Calculated properties

Ta3Nb3PN5 (space group C2) by PBEsol -> atomic volume 11.5 Å3/atom
monoclinic ordered Sn0.25Si0.75C (space group #8) by GFN1-xTB (tight binding) -> atomic volume 12.0 Å3/atom
monoclinic Sc6TaNbO14 (space group #5) by MACE-MPA-0+D3(BJ) (machine-learned potential) -> atomic volume 11.8 Å3/atom
tetragonal Al2NP (space group #115) by MACE-MPA-0 (machine-learned potential) (remark: doubtful: it relaxed to a cell whose proportions differ from the given one's by over 8%) -> atomic volume 14.9 Å3/atom
Si4GeCSn2 (space group Cm) by PET-OMAD-S (machine-learned potential) -> atomic volume 20.6 Å3/atom
cubic CsRbSnI6 (space group #216) by PET-OMAD-S (machine-learned potential) -> atomic volume 42.2 Å3/atom
chalcopyrite CdGeAs2 (space group I-42d) by r2SCAN -> atomic volume 25.2 Å3/atom
hexagonal ReRu3 (space group #194) by SevenNet-0 (machine-learned potential) -> atomic volume 14.2 Å3/atom
orthorhombic Ta3WMo2 (space group #38) by PBEsol -> atomic volume 16.4 Å3/atom
normal spinel Mg2SnO4 by PBE -> atomic volume 11.6 Å3/atom
monoclinic Sn4S5TeSe2 (space group #8) by PBEsol -> atomic volume 25.1 Å3/atom
monoclinic Zn2GeSiN4 (space group #4) by LDA -> atomic volume 10.5 Å3/atom
GaAl2P3 (space group Imm2) by PBEsol -> atomic volume 20.4 Å3/atom
Ge (space group P43212) by PBE -> atomic volume 21.6 Å3/atom; vs lab value: volume = 20.45 Å³/atom (diffraction)
Li3Al2GaO6 (space group C2/m) by PBE+D3 -> atomic volume 8.0 Å3/atom
rhombohedral NaInS2 (space group #166) by PBEsol -> atomic volume 20.7 Å3/atom; vs lab value: volume = 20.76 Å³/atom (diffraction)